Computed values

- half-Heusler MnNiSb: PBE+D3 volume 16.6 Å³ per atom [expt.: volume 17.23 Å³/atom (diffraction)]